Computed values

When the (101) facet of Ti₄SiBi₂ (space group I4/mcm) (11.1 Å film) is calculated with r²SCAN, the specific surface energy is 1.45 J/m^2.
When the (001) facet of ScBiO₃ (space group P2₁/c) (7.5 Å film) is calculated with HSE06, the specific surface energy is 0.36 J/m^2.
When the (10-10) surface of VMoP2 (space group P-3m1) (5.4 Å film) is calculated with r²SCAN, the specific surface energy is 1.71 J/m^2.
When the (001) facet of tellurium (space group Pm3̄m) (9.5 Å film) is calculated with HSE12s+SOC (remark: doubtful: it includes the strain energy of another functional's geometry), the specific surface energy is 0.11 J/m^2.
When the (010) facet of Mn₂Fe₅ (space group P1̄) (10.6 Å film) is calculated with PET-OMat-S (machine-learned potential), the specific surface energy is 2.59 J/m^2.
We ran r²SCAN on the (110) facet of platinum (space group I4/mmm) (11.9 Å film) and found that its specific surface energy is 1.56 J/m^2. Measurements on Pt (Fm-3m) find a mean surface energy of 2.49 J/m² (by extrapolating the liquid's surface tension to 0 K).
When the (110) facet of TaNbCrFe (space group P4mm) (4.3 Å film) is calculated with HISS (remark: doubtful: it includes the strain energy of another functional's geometry), the specific surface energy is 2.17 J/m^2.
When the (101̄0) facet of BaV₂CoO₈ (space group P3̄) (4.5 Å film) is calculated with SevenNet-0 (machine-learned potential), the specific surface energy is 0.34 J/m^2.
When the (010) facet of sodium nickel dioxide (space group P2₁/c) (4.5 Å film) is calculated with PBEsol, the specific surface energy is 1.08 J/m^2.
We ran PET-OMAD-S (machine-learned potential) on the (112̄0) facet of Mg₆Pd₂Zn (space group P3̄m1) (6.9 Å film) and found that its specific surface energy is 0.86 J/m^2.
We ran HSE06 on the (001) facet of Sc₄FeGa (space group C2/c) (10.6 Å film) (remark: doubtful: it includes the strain energy of another functional's geometry) and found that its specific surface energy is 1.51 J/m^2.
When the (110) facet of Y₂ScRh₃ (space group P4/mmm) (9.3 Å film) is calculated with WC (remark: doubtful: it includes the strain energy of another functional's geometry), the specific surface energy is 1.59 J/m^2.
When the (110) facet of CaScHf₂N₄ (space group Imma) (11.4 Å film) is calculated with PBEsol, the specific surface energy is 1.29 J/m^2.
When the (100) facet of Y₂RhSn (space group P2₁/m) (11.6 Å film) is calculated with vdW-DF3-opt1 (remark: doubtful: it includes the strain energy of another functional's geometry), the specific surface energy is 1.17 J/m^2.
When the (100) facet of Ir₂Co (space group C2/m) (14.0 Å film) is calculated with PBEsol, the specific surface energy is 3.31 J/m^2.
When the (112̄0) facet of AgCu₃Ni₂Sn₂ (space group R3̄m) (8.6 Å film) is calculated with HSE06 (remark: doubtful: it includes the strain energy of another functional's geometry), the specific surface energy is 1.04 J/m^2.